Computed values

Q: What does Boltzmann equation in r²SCAN+U give for rhombohedral bismuth ferrite in R3c, rhombohedral (remark: without scattering by spins)?
A: The ratio of the best direction's lattice thermal conductivity to the worst's at 300 K by the Boltzmann equation in r2SCAN+U is 1.03, the lattice thermal conductivity in its worst direction at 300 K by the Boltzmann equation in r2SCAN+U is 3.76 W/(m K) and the mean lattice thermal conductivity in r2SCAN+U at 300 K is 3.84 W/(m K).
In the lab, it shows a thermal conductivity of 2.17 W/(m K) (295 K, optothermal Raman thermometry).

Q: What does r²SCAN give for orthorhombic Pb3CaTe4 in Cmmm, orthorhombic (temperature: 600, carriers: holes, doping: 19)?
A: The mobility of holes at 600 K by AMSET along the second-best axis is 41 cm²/(V s), the share of polar phonons in the pure crystal's scattering of holes at 600 K is 98 %, the rate at which polar phonons scatter holes in the pure crystal at 600 K is 154.5 per ps, the mobility with 10¹⁹ holes per cm³ at 600 K by AMSET is 34 cm²/(V s), the conductivity with 10¹⁹ holes per cm³ at 600 K by AMSET is 55 S/cm and the peak power factor with holes at 600 K by AMSET along the best axis is 12.4 μW/(cm K²).

Q: What does r²SCAN+rVV10 give for hexagonal Pt2NaSe3 in P6_3mc, hexagonal?
A: The volume is 22.2 Å³/atom.

Q: What does r²SCAN+rVV10 give for rutile tin dioxide?
A: The shear modulus is 98 GPa and the Young's modulus is 256 GPa.
In experiments on SnO2 (P42/mnm), the shear modulus is 98 GPa (polycrystal, 293 K) and the Young's modulus is 230 GPa (typical, dense ceramic).